First-principles data

HfTa5C5 (C2/m), neutral N interstitial, 33-atom cell by DFT (PBEsol) → average DOS within approximately ±0.4 eV of the Fermi level 0.304 states/eV per atom
(100) Li2HgSiSe4 surface (#121), thickness t = 14.3 Å by HSE12 → calculated E_g (direct) 2.021 eV
KAsF6 (C2/m), (010) surface, 7.7 Å film by r2SCAN+D4 → valence band maximum below the vacuum level 10.10 eV
Nb6RuIn (#200), substitutional Au impurity at the Ru site (Au(Ru)), on 1 of 4 sublattice sites by mBEEF → average DOS within approximately ±0.4 eV of the Fermi level 0.875 states/eV per atom
Ti2Ni2Sn (#136), neutral vacant Ti site (Va(Ti)) (7-fold site), 40-atom supercell by HSE12s → average DOS within approximately ±0.4 eV of the Fermi level 0.445 states/eV per atom
Mo8CP3 (#89) by DFT (PBEsol) → average DOS within approximately ±0.4 eV of the Fermi level 0.690 states/eV per atom, mixing energy relative to Mo2P and Mo2C in the I4/mcm structure 44.16 meV per atom
SrFeOsO6 (#149) by PBEsol+SOC (remark: doubtful) → maximum atom-resolved spin moment 1.398 Bohr magnetons, maximum absolute site-resolved orbital moment m_orb 0.085 Bohr magnetons, mixing energy relative to SrOs2O6 and SrFe2O6 in the P-31m structure -69.06 meV per atom
LaOs2GaCuC (#99) by HSE06 hybrid DFT → calculated electronic band gap 0.00 eV
(10-10) SrAu2Ga surface (#194), thickness t = 11.7 Å by r2SCAN meta-GGA → surface energy 1.04 J/m^2
Cd2HgS2Te (Imm2), (010) surface, 12.9 Å film by DFT-LDA (remark: doubtful: it includes the strain energy of another functional's geometry) → surface energy 0.55 J/m^2
In5Ge, (010) film, thickness ≈ 8 Å by r2SCAN meta-GGA → average DOS within approximately ±0.2 eV of the Fermi level 0.463 states/eV per atom
TeSe2 (C2/m), sheet, 2 layers by rVV10 → valence band maximum below the vacuum level 5.16 eV
LiAlTe2 (#122), substitutional Zn impurity at the Al site (Zn(Al)), on 1 of 10 sublattice sites by r2SCAN meta-GGA → a 6.392 Å, c 11.78 Å, average nearest-neighbor distance at the 4-coordinate dopant site 2.645 Å, volume change per atom -0.333 %
(11-20) SrPdP surface (#187), thickness t = 8.2 Å by r2SCAN meta-GGA → mean nearest-neighbour (NN) spacing 2.593 Å, slab thickness between the outermost nuclei 6.190 Å, minimum interatomic distance 2.307 Å
InGaN2 (Pm), Si substituting for Ga (site 2 of 3), 1 in 6 by r2SCAN meta-GGA → calculated largest E_g near the Fermi energy 0.413 eV, calculated E_gap (HOMO-LUMO) 0.000 eV [lab value: In0.5Ga0.5N (alloy, wurtzite, P63mc): band gap 1.75 eV (film, 295 K, optical absorption)]
MnV2ZrO6 (#146), neutral Mn on the Zr site (Mn(Zr)), 40-atom cell, chemical potentials of the pure elements by DFT (PBEsol) → E_f 4.13 eV
Ag2Cu3 (I4/mmm), (101) surface, 8.2 Å film by DFT (PBEsol) → surface energy 1.53 J/m^2
AlNbO4 (#13), neutral vacant Al site (Va(Al)), 48-atom cell, chemical potentials of the pure elements by r2SCAN meta-GGA → E_f 13.41 eV
CrCu7 (Fm-3m), neutral Cu-on-Cr antisite, 32-atom cell, Cu-rich by r2SCAN meta-GGA → E_f 0.01 eV
NiCu2Al2 (Cm) by EAM (force field) → lowest zone-centre optic mode frequency (negative when imaginary) 124.3 cm^-1
Sr2AgGa (Amm2), (010) surface, 4.5 Å film by HISS → calculated electronic band gap 0.00 eV
Ag2Cu7 (#71) by r2SCAN meta-GGA → a 2.716 Å, cell length b 3.310 Å, c 25.68 Å, density ρ 9.504 g cm⁻³, mean nearest-neighbour (NN) spacing 2.532 Å, minimum interatomic distance 2.484 Å
MgZnBi (#12), sheet, thickness 1 layer by rVV10 → cleavage energy 0.51 J/m^2
(10-10) Fe5Sn surface (#164), thickness t = 14.2 Å by HISS → average DOS within approximately ±0.2 eV of the Fermi level 0.199 states/eV per atom, degree of spin polarisation around E_F 7.85 %, maximum atom-resolved spin moment 3.109 Bohr magnetons
cubic Laves phase TiCo2, substitutional Pb impurity at the Ti site (Pb(Ti)), on 1 of 8 sublattice sites by SCAN+rVV10 → substitution energy E_sub 2.31 eV
CdZn4SeS3Te (#5) by HSE06 hybrid DFT → calculated electronic band gap 1.42 eV
(11-20) Ba5Sr2Au2 surface (#164), thickness t = 8.9 Å by BEEF-vdW → work function Φ 2.62 eV
Ag2InGaGeO6 (#5) by DFT (PBEsol) (remark: doubtful) → average electronic part of the relative permittivity 4.496, direction-averaged n(0) 2.120
Cu2GaAsSe4 (#121) by BEEF-vdW (remark: doubtful: it includes the strain energy of another functional's geometry) → formation energy from the elements -0.21 eV atom⁻¹
(101) Fe2CoB2 surface (#127), thickness t = 6.3 Å by DFT (PBEsol) → average DOS within approximately ±0.2 eV of the Fermi level 0.909 states/eV per atom, degree of spin polarisation around E_F -37.36 %, maximum atom-resolved spin moment 2.194 Bohr magnetons
Sr3Au4Al2 (#12), substitutional Ag impurity at the Au site (Ag(Au)) (3-fold site), on 1 of 12 sublattice sites by AM05 (remark: doubtful: it includes the strain energy of another functional's geometry) → substitution energy E_sub 0.90 eV
(100) BaS3 surface (#41), thickness t = 3.4 Å by HISS → calculated E_g (direct) 2.567 eV [lab value: BaS3 (P-421m): optical gap 2.6 eV (give or take 0.1, at room temperature, from a Tauc plot of transmittance, on a polycrystalline film)]